{"formula": "YSc2N3", "sg": "Immm", "xc": "PET-MAD-S 1.6 (machine-learned potential)", "ΔHf [eV atom⁻¹]": -2.09}
{"formula": "MoTaS2Te2", "sg": "Cm", "xc": "PBE+D3(BJ)", "remark": "doubtful", "density of electronic states g(E) within roughly 0.4 eV on either side of the Fermi level [states/eV per atom]": 0.540}
{"formula": "SnZnO3(001)", "sg": "C2/m", "case": "thickness t = 22.6 Å", "observed": "bulk SnZnO3 (R-3): band gap 3.7 eV (powder, optical absorption)", "xc": "DFT-PBE", "calculated band gap [eV]": 1.70}
{"formula": "PbSnSSe", "sg": "R3m", "case": "(11-20) surface, 6.4 Å film", "xc": "r2SCAN+rVV10", "surface energy γ [J m⁻²]": 0.54}
{"formula": "Sn3Si4Ge7", "sg": "I-4m2", "case": "neutral germanium antisite on the silicon site (site 2 of 2), 28-atom supercell, referenced to the pure elements", "xc": "SevenNet-l3i5 (machine-learned potential)", "energy of formation [eV]": -0.14}
{"formula": "Y2GaScN4", "sg": "Pm", "xc": "DFT (r2SCAN)", "mean Y–neighbor distance (4 nearest neighbors) [angstrom]": 2.230}
{"formula": "YInN2", "sg": "I41/amd", "case": "(001) surface, 4.6 Å film", "xc": "hybrid DFT (HSE06)", "remark": "doubtful: the step to a band edge, which was taken from another method's bands, may not hold here", "VBM depth below vacuum [eV]": 4.06}
{"formula": "ordered CdS0.5Se0.5", "sg": "R3m", "case": "substitutional aluminum impurity at the cadmium site (next to 1 S and 3 Se), -3% biaxial strain in the (0001) plane (cubic {111}), 1 in 14 substituted", "xc": "MACE-MPA-0 (machine-learned potential)", "energy of substitution [eV]": -0.72}
{"formula": "HfSrSb2Te2", "sg": "Pmm2", "case": "neutral strontium antisite on the tellurium site (9-fold site), -0.75% biaxial strain in the (100) plane of the ordered structure, 24-atom supercell", "xc": "DFT-PBEsol", "average outward displacement of the defect's nearest neighbors [angstrom]": 0.099, "maximum host-atom displacement [angstrom]": 0.381}
{"formula": "Ni3Co4VSi4", "sg": "Pm", "xc": "DFT-PBEsol", "cell length a [angstrom]": 4.921, "b-axis lattice constant [angstrom]": 3.651, "lattice constant c [angstrom]": 7.173}
{"formula": "Sn4NiCo", "sg": "P4/mmm", "case": "substitutional silver impurity at the nickel site, 1 out of 4", "xc": "DFT-PBE", "energy of substitution [eV]": 0.77}
{"formula": "LaY3P4", "sg": "I4/mmm", "case": "(100) surface, 8.7 Å film", "xc": "DFT-PBE", "calculated band gap [eV]": 0.00}
{"formula": "Pd2LaScSb4", "sg": "P4mm", "xc": "DFT-PBE", "atomic volume [Å³/atom]": 23.9}
{"formula": "Ga2GeSiO7", "sg": "Cm", "xc": "DFT-PBE", "remark": "doubtful: it includes the strain energy of another functional's geometry", "ΔHf [eV atom⁻¹]": -1.88}
{"formula": "WC-type VN", "sg": "P-6m2", "case": "(11-20) surface, 9.5 Å film", "xc": "DFT-PBEsol", "density of electronic states g(E) within roughly 0.2 eV on either side of the Fermi level [states/eV per atom]": 0.535}
{"formula": "rock-salt ZrN", "sg": "Fm-3m", "case": "Pb substituting for Zr, 1 in 16", "xc": "DFT-PBEsol", "cell length a [angstrom]": 4.594, "mean distance between the dopant and its 6 nearest neighbours [angstrom]": 2.413, "change in cell volume per atom [%]": 2.596}